Simulation summary

ZnCdHfO4 in Amm2 by r²SCAN → maximum phonon frequency at Γ (simulation cell) 728.2 1/cm
cubic zirconium(III) nitride by GGA-PBEsol → maximum phonon frequency at Γ (simulation cell) 504.7 1/cm, νH 0.256, isotropic aggregate VP 8.059 km s⁻¹, transverse elastic wave velocity in the polycrystal 4.614 km s⁻¹, ΘD (elastic) 670.2 K; vs observed: Poisson's ratio 0.26, Debye temperature 515 K (B1, calorimetric, computed per mole of metal atoms, not per mole of all atoms, low-temperature specific heat)
PtK2S2 in Immm by r²SCAN → maximum phonon frequency at Γ (simulation cell) 351.4 1/cm
AgKCsSb in Ama2 by LDA → maximum phonon frequency at Γ (simulation cell) 204.4 1/cm
PbZnTe2 in P-4m2 by SevenNet-l3i5+D3(BJ) (machine-learned potential) → maximum phonon frequency at Γ (simulation cell) 172.6 1/cm
AlInPSb in Pm by r²SCAN → maximum phonon frequency at Γ (simulation cell) 382.3 1/cm
AlGaZnS3O in P1 by HSE → maximum phonon frequency at Γ (simulation cell) 706.9 1/cm, ΔE_mix vs. I-4 ZnGaAlS4 and I-4 ZnGaAlO4 42.42 meV per atom
Pd3Li2O4 in Immm by MACE-MPA-0 (machine-learned potential) → maximum phonon frequency at Γ (simulation cell) 552.4 1/cm
Rb2CsSbF6 in R3 by r²SCAN → maximum phonon frequency at Γ (simulation cell) 462.5 1/cm, ΔE_mix vs. R3 Rb3SbF6 and R3 Cs3SbF6 2.308 meV per atom
InBr2Cl in C2 by HSE06+D3 → maximum phonon frequency at Γ (simulation cell) 257.7 1/cm, ΔE_mix vs. C2/m InCl3 and C2/m InBr3 2.400 meV per atom
NbMg2N3 in C2/c by r²SCAN → maximum phonon frequency at Γ (simulation cell) 795.2 1/cm
CuGaSe2 in I-42m by GGA-PBEsol → maximum phonon frequency at Γ (simulation cell) 321.5 1/cm